DFT results

[r²SCAN] Zn5SSe2Te2 [Imm2], -2.4% uniaxial strain along [100]: a-axis lattice constant = 4.009 Å, unit-cell parameter b = 4.109 Å, c-axis length = 29.17 Å, ρ = 5.337 g cm⁻³, mean NN distance = 2.464 Å, shortest bond length from Te to its first coordination sphere = 2.593 Å
[GGA-PBEsol] Ti2HfCN2 [P3m1, No. 156], biaxial ε∥ = -4.5%, (11-20) plane: density of states within about 0.2 eV of the Fermi energy = 0.313 states/eV per atom, elastic strain energy = 85.55 meV atom⁻¹, average in-plane stress (σxx + σyy)/2 (tensile > 0) = -31.38 GPa
[SevenNet-0 (machine-learned potential)] HfMoP2 [Imm2], -2.4% uniaxial strain along [001] (remark: doubtful: it relaxed to a cell whose proportions differ from the given one's by over 8%): cell volume per atom = 16.0 A^3/atom
[PET-OMat-S (machine-learned potential)] 3R-CuScO2: cell volume per atom = 13.1 A^3/atom; vs expt.: volume = 12.75 Å³/atom (diffraction)
[PET-MAD-S 1.6 (machine-learned potential)] InAlNSb [Cm, No. 8] (remark: doubtful: it relaxed to a cell whose proportions differ from the given one's by over 8%): ΔEf = 0.27 eV atom⁻¹
[GGA-PBEsol] CaLa2FeO6 [R-3], +1% uniaxial strain along [0001]: cell volume per atom = 12.7 A^3/atom
[GGA-PBEsol] Fe2CoNi2 [R-3m, No. 166], biaxial ε∥ = +1.5%, (0001) plane: cell volume per atom = 10.9 A^3/atom
[SevenNet-l3i5 (machine-learned potential)] SrAl2HfO6 [I-42m]: ΔEf = -3.01 eV atom⁻¹
[PET-OMat-S (machine-learned potential)] ordered CdTe0.5Se0.5 [P-4m2, No. 115]: cell volume per atom = 33.0 A^3/atom
[GGA-PBE] Li3Pb [Fm-3m, No. 225]: density of states within about 0.2 eV of the Fermi energy = 0.327 states/eV per atom, Fermi velocity averaged over the Fermi surface = 8.247 10⁵ m/s, arithmetic mean of the Voigt and Reuss shear moduli = 16.44 GPa, Hill Young's modulus EH = 40.55 GPa, stiffness matrix element C11 = 33.59 GPa, stiffness matrix element C12 = 21.17 GPa
[GGA-PBE] ordered Hf0.25Zr0.5Ti0.25N [Pmm2, No. 25], -0.75% [100] uniaxial strain: cell volume per atom = 11.4 A^3/atom
[GGA-PBE] ordered Cd0.5Hg0.5S [P-4m2, No. 115]: B0 = 52 GPa
[optB88-vdW] MnFeCoSn [F-43m]: cell volume per atom = 13.2 A^3/atom
[r2SCAN+D3(BJ)-ATM] BaCaHf2O6 [I-42m]: calculated lowest direct bandgap = 4.717 eV
[HSE06] LuNbO4 [Cmmm]: calculated lowest direct bandgap = 3.770 eV
[GGA-PBEsol] hexagonal InGaO3 [P63/mmc, No. 194]: ρ = 6.671 g cm⁻³, mean NN distance = 1.992 Å, a-axis lattice constant = 3.329 Å, c-axis length = 12.06 Å, avg. 1NN shell distance (O site) = 2.076 Å; vs expt.: a = 3.31, c = 12.039 Å (database record of J. Inorg. Nucl. Chem. 30)